Computed values

r2SCAN+D3(BJ)+SOC run on orthorhombic Ta5Nb3N8 (space group Amm2) finished: atomic volume = 10.5 Å³ per atom
DFT (PBEsol) run on Co4Ni3Pd (space group P-6m2) finished: atomic volume = 11.0 Å³ per atom
PET-OMat-S (machine-learned potential) run on Cu3Au-type MnNi3 finished: atomic volume = 11.2 Å³ per atom [experiment: volume = 11.60 Å³/atom (diffraction)]
DFT (PBEsol) run on tetragonal CrCoPt2 (space group P4/mmm) (remark: doubtful) finished: atomic volume = 13.2 Å³ per atom [experiment: volume = 13.66 Å³/atom (diffraction)]
DFT (PBEsol) run on monoclinic Y2ScAlN4 (space group C2/m) finished: atomic volume = 12.1 Å³ per atom
rev-vdW-DF2 run on monoclinic Hf5SSe9 (space group Cm) finished: atomic volume = 24.6 Å³ per atom
HSE06 hybrid DFT run on cubic HfZr3Mn4Rh4Ge4 (space group P-43m) finished: atomic volume = 14.5 Å³ per atom
optPBE-vdW run on tetragonal Ta4RhSn (space group I422) finished: atomic volume = 18.6 Å³ per atom
r2SCAN meta-GGA run on cubic Ag3AuSn4Sb4 (space group P-43m) finished: atomic volume = 26.4 Å³ per atom
DFT (PBEsol) run on Sr2Ag2Ga (space group C2/c) finished: atomic volume = 25.6 Å³ per atom
DFT (PBEsol) run on monoclinic HgTe (space group Cm) finished: atomic volume = 34.8 Å³ per atom [experiment: HgTe (F-43m): volume = 33.85 Å³/atom (diffraction)]
r2SCAN+D3(BJ)+SOC run on SrMgZn2F8 (space group Cmmm) finished: atomic volume = 12.9 Å³ per atom
HSE12s run on NaCl-type PuAs finished: atomic volume = 26.1 Å³ per atom
r2SCAN+rVV10 run on monoclinic HfNbNiSi2 (space group C2/m) finished: atomic volume = 14.7 Å³ per atom
r2SCAN meta-GGA run on BaSrSi (space group F-43m) finished: atomic volume = 40.1 Å³ per atom
PET-OMat-S (machine-learned potential) run on rhombohedral FePt3Ni3 (space group R3m) finished: atomic volume = 13.3 Å³ per atom